{"compound": "cubic VInF3", "space_group": "#221", "method": "HSE06", "calculated bandgap [eV]": 2.31}
{"compound": "tetragonal Ca3SnSe4", "space_group": "#123", "method": "HISS", "calculated bandgap [eV]": 0.79}
{"compound": "rhombohedral PbSc2RuO6", "space_group": "#146", "system": "+1% biaxial strain in the (0001) plane", "method": "r2SCAN", "remark": "doubtful: the gap is so narrow that the bands may be crossed or inverted", "calculated bandgap [eV]": 0.07}
{"compound": "tetragonal MnBeZn2O4", "space_group": "#121", "system": "-0.8% uniaxial strain along [110]", "method": "CAM-B3LYP", "calculated bandgap [eV]": 5.49}
{"compound": "tetragonal ordered AuIn0.5Al0.5Se2", "space_group": "#82", "method": "vdW-DF", "calculated bandgap [eV]": 0.00}
{"compound": "triclinic AgAuN4Te2", "space_group": "#2", "system": "-0.75% uniaxial strain along [010]", "method": "HSE06+D3", "calculated bandgap [eV]": 0.68}
{"compound": "monoclinic InBiO4", "space_group": "#13", "method": "AK13", "calculated bandgap [eV]": 0.43}
{"compound": "orthorhombic CaSnO3", "space_group": "#74", "method": "DD-RSH-CAM", "calculated bandgap [eV]": 5.11, "expt.": "CaSnO3 (orthorhombic perovskite, Pnma): band gap 4.4 eV"}
{"compound": "Mg4Cd2TeSe5", "space_group": "P1", "system": "-1% uniaxial strain along [001]", "method": "TPSSh", "calculated bandgap [eV]": 2.57}
{"compound": "orthorhombic CaLaRhPt", "space_group": "#38", "system": "on the lattice of CaLaRhNi", "method": "WC", "calculated bandgap [eV]": 0.00}
{"compound": "InGa5Al2As8", "space_group": "R3m", "method": "r2SCAN", "calculated bandgap [eV]": 0.62}
{"compound": "HfCoZn", "space_group": "Cmcm", "system": "+1.5% uniaxial strain along [100]", "method": "HSE12s+SOC", "calculated bandgap [eV]": 0.00}
{"compound": "monoclinic CuAg2O", "space_group": "#12", "method": "HSE06", "calculated bandgap [eV]": 0.00}
{"compound": "half-Heusler ScPdBi", "space_group": "#216", "method": "PBEsol", "calculated bandgap [eV]": 0.20}
{"compound": "monoclinic ordered SnSe0.25S0.75", "space_group": "#8", "method": "HSE06", "calculated bandgap [eV]": 0.68, "expt.": "SnSe0.25S0.75 (alloy, orthorhombic, Pnma): smallest direct gap 1.2 eV (film, UV-Vis transmission)"}
{"compound": "trigonal MgCd2S2Te", "space_group": "#156", "system": "+4.5% biaxial strain in the (0001) plane, other dimensions held", "method": "GLLB-SC", "calculated bandgap [eV]": 1.15}
{"compound": "tetragonal Sc3Ti3Ru2Al4", "space_group": "#139", "system": "+6.75% shear strain between [100] and [001]", "method": "HSE06", "calculated bandgap [eV]": 0.00}
{"compound": "rhombohedral MgSnCl6", "space_group": "#148", "method": "GW (G0W0@r2SCAN)", "calculated bandgap [eV]": 4.82}
{"compound": "B2 RhAl", "space_group": "Pm-3m", "method": "SCAN", "calculated bandgap [eV]": 0.00}
{"compound": "monoclinic ordered Cd0.5Hg0.5S0.5Te0.5", "space_group": "#8", "system": "+3.6% shear strain between [010] and [001]", "method": "HSE06", "calculated bandgap [eV]": 0.63}
{"compound": "monoclinic ordered Sr0.5Ca0.5Br2", "space_group": "#10", "method": "M05", "calculated bandgap [eV]": 6.73}
{"compound": "tetragonal Ta2MoAlN2", "space_group": "#129", "method": "HSE06", "calculated bandgap [eV]": 0.00}
{"compound": "MgLaAuP2", "space_group": "P3m1", "method": "HSE06", "calculated bandgap [eV]": 0.85}
{"compound": "Sc3GaO", "space_group": "Pm-3m", "system": "on the lattice of Sc3FeO", "method": "PBEsol", "calculated bandgap [eV]": 0.00}